Computed values

As measured, unstrained Na2S (Fm-3m) has a volume of 23.39 Å³/atom (diffraction). With GGA-PBEsol, we obtain for antifluorite Na2S (Fm-3m) (-1% biaxial strain in the (001) plane) a V/N of 22.5 A^3/atom.